| Formula | Space group | Case | Theory | Remark | Result | lab value |
|---|---|---|---|---|---|---|
| N8 Si3 Ti3 | P-6 | - | DFT (PBE) | - | lattice parameter along the a axis 8.080 Å; unit-cell edge length c 3.052 Å; theoretical density 3.271 g cm⁻³; average distance from each atom to its closest neighbor 1.799 Å | - |
| aluminum arsenide (AlAs) | - | +1.6% biaxial strain parallel to (110), zero out-of-plane strain | PBE0@PBE | - | calculated VBM–CBM gap 2.69 eV | unstrained AlAs (F-43m): band gap = 2.16 eV (approximate) |
| Na6ZnGa2 | R-3m | - | DFT (PBE) | - | elastic-constant Debye temperature TD 192.9 K | - |
| Ag12 Sb1 Sn3 | Pmm2 | uniaxial strain ε = +1.5% along [100] | PET-OMat-S (machine-learned potential) | - | strain energy Es 0.657 meV atom⁻¹; σ (uniaxial, tension positive) 0.692 GPa | - |
| Mn3PtPdNi | Pmm2 | - | PET-OMat-S (machine-learned potential) | not the ground state | Voigt–Reuss–Hill shear modulus 42.30 GPa; Young's modulus E in the Hill approximation 113.3 GPa; Poisson's ratio (Hill) 0.339; polycrystalline longitudinal elastic wave velocity vl 4.114 km/s; polycrystalline transverse sound velocity 2.031 km/s; elastic-constant Debye temperature TD 280.5 K | - |
| anti-NiAs-type niobium nitride | - | uniaxial strain ε = +2% along [0001] | DFT (PBEsol) | - | lattice parameter along the a axis 2.945 Å; unit-cell edge length c 5.616 Å; theoretical density 8.416 g cm⁻³; average distance from each atom to its closest neighbor 2.205 Å; shortest Nb–neighbor distance in the first coordination shell 2.205 Å; longest Nb bond length in the first coordination shell 2.205 Å | unstrained NbN (fcc, Fm-3m): density = 8.4 g/cm³ (298 K); unstrained NbN (hexagonal, P63/mmc): a = 2.968, c = 5.548 Å |
| Ag5 In3 O4 | C2/m | - | DFT (r2SCAN) | doubtful: it relaxed to a cell whose proportions differ from the given one's by over 8% | volume 19.2 Å3/atom | - |
| Sb4 Se1 Te2 | R-3m | - | DFT (PBE) | doubtful: the gap is so narrow that the bands may be crossed or inverted | calculated smallest direct gap 0.155 eV | - |
| Pt1 S4 Sn1 | P2/m | -0.5% equibiaxial strain in (100) | PET-OMat-S+D3(BJ) (machine-learned potential) | without LO-TO splitting | highest Γ-point phonon frequency 337 cm-1 | - |
| ordered W₀.₅Mo₀.₅Te₂ | - | two-dimensional (2D) nanosheet | DFT (r2SCAN) | - | EA 3.85 eV | - |
| Hf2 K1 O6 Sc1 | Amm2 | - | DFT (PBE) | doubtful | average electron effective mass 2.11 m0 | - |
| ordered Ge₀.₂₅Si₀.₇₅O₂ | Cmmm | +2.25% shear deformation between [010] and [001] | DFT (PBEsol) | - | strain energy Es 2.487 meV atom⁻¹; stress in shear 4.302 GPa | - |
| Nb1 Re1 S8 W2 | Pmm2 | -1.6% equibiaxial strain in (010) | DFT-LDA | - | near-Fermi-level density of states (DOS, window half-width ≈ 0.4 eV) 0.367 states/eV per atom | - |
| Co3 O6 Pd2 Pt1 | C2/m | at a pressure of 5 GPa | PW91 | - | volume 10.3 Å3/atom | - |
| nickel (Ni) | - | - | rev-vdW-DF2 | - | calculated VBM–CBM gap 0.00 eV | band gap = 0 eV (a metal, no gap) |
| Li2 Mn3 O8 Sb1 | C2/m | - | rSCAN | - | net magnetic moment μ 0.29 Bohr magnetons per atom | - |
| ordered In₀.₅Ga₀.₂₅Al₀.₂₅O | P-31m | - | DFT (PBE) | - | lattice parameter along the a axis 5.174 Å; unit-cell edge length c 13.15 Å; theoretical density 6.381 g cm⁻³; average distance from each atom to its closest neighbor 2.047 Å; shortest In–neighbor distance in the first coordination shell 2.291 Å; longest In bond length in the first coordination shell 2.294 Å | - |
| ordered Zr₀.₅Ti₀.₅Cu | Amm2 | -0.8% equibiaxial strain in (100) | DFT (PBEsol) | - | longest Zr bond length in the first coordination shell 3.175 Å; strain along the (100) plane normal 0.811 % | - |
| As2 Co1 Mn1 Na2 | P-4m2 | - | DFT (PBE) | doubtful | volume 18.6 Å3/atom | - |
| ZrCr3B2 | P6/mmm | - | DFT (PBEsol) | - | near-Fermi-level density of states (DOS, window half-width ≈ 0.2 eV) 0.642 states/eV per atom | - |
| nickel chloride (NiCl₂) | - | two-dimensional (2D) nanosheet, biaxially strained in plane by +2.4% | DFT (PBE) | - | lowest optical phonon frequency at Γ (imaginary shown as negative) 156.6 cm-1 | - |
| Cd6SSe4Te | P3m1 | - | DFT (PBE) | - | bulk elastic modulus 43 GPa | - |
| cubic PbTiO3 | Pm-3m | started as Pm-3m | DFT (PBE) | - | theoretical density 8.080 g cm⁻³; average distance from each atom to its closest neighbor 2.146 Å; lattice parameter along the a axis 3.964 Å; minimum distance from Pb to any other atom 2.803 Å | a = 3.961 Å (cubic perovskite); PbTiO3 (P4mm): density = 7.9 g/cm³ (single crystal) |
| Ge1 N4 Si2 | P2₁/m | - | DFT-LDA | - | lattice parameter along the a axis 7.691 Å; b lattice parameter 2.946 Å; unit-cell edge length c 7.722 Å; theoretical density 4.036 g cm⁻³; average distance from each atom to its closest neighbor 1.737 Å; lattice parameter β (conventional cell) 119.6 deg | - |
| Tl3Br2I | P-6m2 | -0.5% uniaxial strain along [0001] | DFT (PBEsol) | - | strain energy Es 0.072 meV atom⁻¹; σ (uniaxial, tension positive) -0.089 GPa | - |
| Fe1 Mn1 O5 Sr2 | Fmmm | - | DFT (r2SCAN) | - | maximum atom-resolved spin moment 3.930 μ_B | - |
| Ag8 Au1 In2 Sb1 | Amm2 | - | DFT (PBE) | - | volume 19.5 Å3/atom | - |
| ordered AgTa₀.₅Nb₀.₅O₃ | R3 | +0.8% equibiaxial strain in (11-20) | DFT (r2SCAN) | - | strain energy Es 1.123 meV atom⁻¹; mean in-plane stress σ∥ (positive = tensile) 1.819 GPa | - |
| C1 Si1 Ta1 Zr1 | P4/mmm | - | DFT (PBE) | - | formation energy from the elements -0.23 eV per atom | - |
| As5 Ga1 In6 Sb2 | R3m | - | PBE+D4 | - | formation energy from the elements -0.12 eV per atom | - |
| Cl1 Mg2 P1 | R3m | +1.2% equibiaxial strain in (0001) | HSE06@PBE | - | calculated VBM–CBM gap 1.04 eV | - |
| O2 Pb1 Se1 Sn1 | P4/mmm | - | DFT (PBE) | - | formation energy from the elements -0.74 eV per atom | - |